Simulation summary

We ran hybrid DFT (HSE06) on orthorhombic F3 In1 N1 Ta1 (space group Cmc21, no. 36) (remark: without LO-TO splitting) and found that its highest zone-center phonon frequency is 667 cm⁻¹.
We ran hybrid DFT (HSE06) on Bi2Ti2O7 (space group Fd-3m) (remark: without LO-TO splitting) and found that its highest zone-center phonon frequency is 757 cm⁻¹.
We ran r²SCANh on rhombohedral Cd1 Ga1 P1 S1 (space group R3m, no. 160) (remark: without LO-TO splitting) and found that its highest zone-center phonon frequency is 347 cm⁻¹.
When Ba2GeO4 (space group Pnma) is calculated with r²SCANh (remark: without LO-TO splitting), the highest zone-center phonon frequency is 784 cm⁻¹.
As measured, Ca3 O6 W1 (P21/c) has a highest zone-centre phonon of 810 cm⁻¹ (polycrystal, Raman). When monoclinic Ca3 O6 W1 (space group P21/c, no. 14) is calculated with r²SCANh (remark: without LO-TO splitting), the highest zone-center phonon frequency is 828 cm⁻¹.
We ran r²SCANh on orthorhombic Li1 Mg1 Na1 O4 (space group Imma, no. 74) (remark: without LO-TO splitting) and found that its highest zone-center phonon frequency is 896 cm⁻¹.
When orthorhombic Al2 C1 Te1 (space group Pna21, no. 33) is calculated with DFT (r2SCAN) (remark: without LO-TO splitting), the highest zone-center phonon frequency is 717 cm⁻¹.
In experiments on MgSiN2 (Pna21), the highest zone-centre phonon is 1026 cm⁻¹ (wurtzite-derived orthorhombic, powder, Raman). When orthorhombic MgSiN2 (space group Pna21, no. 33) is calculated with DFT (r2SCAN) (remark: without LO-TO splitting), the highest zone-center phonon frequency is 969 cm⁻¹.
When orthorhombic CmTiMoO6 (space group Pna21, no. 33) is calculated with r²SCAN+U (remark: without LO-TO splitting), the highest zone-center phonon frequency is 837 cm⁻¹.
Experimentally, Lu1 O4 P1 (I41/amd) has a highest zone-centre phonon of 1069 cm⁻¹ (single crystal, polarized micro-Raman at room temperature). When hexagonal Lu1 O4 P1 (space group P6222, no. 180) is calculated with DFT (r2SCAN) (remark: without LO-TO splitting), the highest zone-center phonon frequency is 1143 cm⁻¹.
We ran r²SCAN+rVV10 on orthorhombic Ge3 Li1 N4 (space group Pbca, no. 61) (remark: without LO-TO splitting) and found that its highest zone-center phonon frequency is 962 cm⁻¹.
We ran hybrid DFT (HSE06) on K3As4OBr2Cl4F7 (space group P1) (remark: without LO-TO splitting) and found that its highest zone-center phonon frequency is 808 cm⁻¹.
We ran r²SCAN+D4 on monoclinic Bi1 I4 Li1 (space group P2/m, no. 10) (remark: without LO-TO splitting) and found that its highest zone-center phonon frequency is 218 cm⁻¹.
When orthorhombic Bi1 S3 Sc1 (space group Pnma, no. 62) is calculated with DFT (r2SCAN) (remark: without LO-TO splitting), the highest zone-center phonon frequency is 336 cm⁻¹.
When triclinic ordered LaGa1.5Al0.5N3 (space group P1, no. 1) is calculated with DFT (r2SCAN) (remark: without LO-TO splitting), the highest zone-center phonon frequency is 723 cm⁻¹.
When rhombohedral B3 Ba2 C3 Mg1 N3 O9 (space group R3, no. 146) is calculated with hybrid DFT (HSE06) (remark: without LO-TO splitting), the highest zone-center phonon frequency is 1600 cm⁻¹.